Calculated properties

When PbGeSi [P-3m1] (+2.4% biaxial strain in the (0001) plane) is calculated with r²SCAN (remark: doubtful), the strain energy is 5.472 meV per atom. We ran DD-r2SCANH on triclinic C6H12N2PdS4 [P-1] and found that its computed band gap Eg is 4.57 eV. When monoclinic Ag2CrGaO4 [C2/m] is calculated with PBEsol, the orientationally averaged effective hole mass (harmonic average) is 3.394 m₀ and the largest local spin magnetic moment μ_spin is 2.693 μ_B. We ran LDA on hexagonal CuSi [P6_3/mmc] and found that its mean magnitude of the group velocity on the Fermi surface is 8.159 10⁵ m/s and its relative total energy (Immm phase taken as zero) is 359.4 meV per atom. When monoclinic AlAs7Ga2In4 [C2] (+1.6% biaxial strain in (001), no Poisson relaxation) is calculated with r²SCAN, the strain energy is 5.930 meV per atom and the mean in-plane stress σ∥ (positive = tensile) is 2.259 GPa. When orthorhombic NOZr4 [Pmmm] is calculated with LDA, the near-Fermi-level density of states (DOS, window half-width ≈ 0.4 eV) is 0.510 states/eV per atom. We ran TASK on tetragonal As4W5 [I4/m] and found that its near-Fermi-level density of states (DOS, window half-width ≈ 0.2 eV) is 0.338 states/eV per atom. When monoclinic Ge2Rb2Se5 [P2_1/c] is calculated with HSE06, the computed minimum direct band gap is 2.925 eV. When rhombohedral BiO2Sc [R-3m] is calculated with HSE06 (remark: doubtful: it includes the strain energy of another functional's geometry), the enthalpy of formation is -2.47 eV/atom. We ran PET-OMat-S (machine-learned potential) on tetragonal MnNb5 [P4/mmm] (under uniaxial strain of +2% in the [100] direction) and found that its mean atomic volume is 17.2 Å^3/atom. When tetragonal CoNi6Zr [P4/mmm] is calculated with MACE-MPA-0 (machine-learned potential), the bulk modulus K is 188 GPa. When orthorhombic Ga2Na2SeTe3 [Fmm2] (+2.4% (010) biaxial strain) is calculated with PBEsol, the electron effective mass is 0.24 m₀. We ran PET-OMAD-S+D3(BJ) (machine-learned potential) on ferrocene (C10H10Fe) [P2_1/c] (P = 1 GPa) and found that its mean atomic volume is 7.9 Å^3/atom. When rhombohedral Al4Pt2Ti [R-3m] (-1.5% (11-20) biaxial strain) is calculated with PBEsol+DMFT, the computed band gap Eg is 0.00 eV. We ran N12 on rhombohedral N8Sc3Ti5 [R-3m] (under uniaxial strain of -2% in the [1-100] direction) and found that its near-Fermi-level density of states (DOS, window half-width ≈ 0.4 eV) is 0.372 states/eV per atom. When half-Heusler NiSbSc is calculated with PBEsol, the computed minimum direct band gap is 1.266 eV. When Ca2LaYIn4Si4 [C2/m] is calculated with HSE06, the computed band gap Eg is 0.00 eV. We ran PBE0 on cubic B6Sr [Pm-3m] and found that its computed band gap Eg is 1.08 eV. In experiments on B6Sr (Pm-3m), the band gap is 1.15 eV (cubic hexaboride, single crystal, ARPES). When tetragonal Co2Fe4NiPd [P4mm] is calculated with MACE-MPA-0 (machine-learned potential) (remark: doubtful: it relaxed to a cell whose proportions differ from the given one's by over 8%), the mean atomic volume is 12.3 Å^3/atom. We ran HSE06 on tetragonal AsBr2Pb4Sb [I-4m2] (+3% (001) biaxial strain) (remark: doubtful: the gap is so narrow that the bands may be crossed or inverted) and found that its computed band gap Eg is 0.12 eV. We ran HSE06 on tetragonal FNaPbSe [P4/nmm] and found that its electron effective mass is 0.36 m₀. When Hg2PbTe3 [Cmc21] is calculated with PBEsol, the orientationally averaged effective hole mass (harmonic average) is 0.535 m₀. When tetragonal Co2Ge4HfTi [P4mm] is calculated with HSE06, the mean atomic volume is 14.9 Å^3/atom. We ran PBEsol on Zr3Si5C8 [P3m1] and found that its mean atomic volume is 12.4 Å^3/atom. When NiSn [C2/m] is calculated with HSE06, the near-Fermi-level density of states (DOS, window half-width ≈ 0.2 eV) is 0.239 states/eV per atom. We ran LDA on orthorhombic Ba3Co [Cmmm] (remark: doubtful: it includes the strain energy of another functional's geometry) and found that its enthalpy of formation is 0.33 eV/atom. We ran ωB97X on tetragonal O2Si [I4_1/amd] (remark: doubtful: it includes the strain energy of another functional's geometry) and found that its relative total energy (Pa-3 phase taken as zero) is -369.6 meV per atom. We ran LDA on cubic GeO2 [Pa-3] and found that its Poisson's ratio (Voigt–Reuss–Hill average) is 0.244, its polycrystalline longitudinal elastic wave velocity vl is 8.351 km s⁻¹, its transverse elastic wave velocity in the polycrystal is 4.860 km s⁻¹ and its Debye temperature from elastic wave velocities is 781.2 K. In experiments on GeO2 (amorphous), the Poisson's ratio is 0.209 (298 K), the longitudinal speed of sound is 3510 m/s, the transverse speed of sound is 2.21 km/s (290 K) and the Debye temperature is 309 K (low-temperature limit). We ran r²SCAN on monoclinic AgCuSSe2Si [P2_1] and found that its enthalpy of formation is -0.38 eV/atom. When orthorhombic Co4MoNi2W [Cmmm] (-1.2% (010) biaxial strain) is calculated with HSE06, the mean atomic volume is 11.1 Å^3/atom. We ran HSE06 on Cs3H2F [Fmmm] and found that its mean atomic volume is 30.7 Å^3/atom. We ran rSCAN on orthorhombic Al3Au3ScZr2 [Amm2] and found that its near-Fermi-level density of states (DOS, window half-width ≈ 0.2 eV) is 0.377 states/eV per atom.